DFT results

r2SCAN gives KYS2 (R-3m, no. 166) a calculated band gap of 2.8 eV. In the lab, KYS2 (R-3m) shows a band gap of 4.01 eV (doped, band edge in photoluminescence excitation). PBE+D3 predicts that BaCd2Sb2 (Cmc21) (remark: doubtful) has a density of states within about 0.2 eV of the Fermi level of 0.088 states/eV per atom. PBEsol gives TiV3O8 (P2/m, no. 10) (under biaxial strain of -1.5% in the (001) plane) a net moment of 0.2 μB per atom. PBEsol predicts that Ta2Se5 (Pmmn, no. 59) (remark: doubtful) has a static permittivity of 17. PBE gives CoPd (P-6m2, no. 187) a net moment of 1.1 μB per atom. Measurements on CoPd (Fm-3m) find a saturation moment per atom of 1.16 μB (extrapolated to 0 K and infinite field, magnetic induction). PBE gives ordered Hf0.25Zr0.75S2 (P-4m2, no. 115) a mean electron mass of 0.20 electron masses. r2SCAN+D3(BJ) predicts that CrO3 (Ama2, no. 40) (uniaxial strain ∥ [100]: +3%, transverse dimensions constant) (remark: doubtful) has a hole mass (harmonic mean over directions) of 2.213 m_e. TPSS gives CrTaN2 (P4/mmm, no. 123) (ferromagnetic (001) planes stacked antiferromagnetically) (remark: doubtful: it includes the strain energy of another functional's geometry) an energy relative to the ferromagnetic start of 92.44 meV per Cr atom.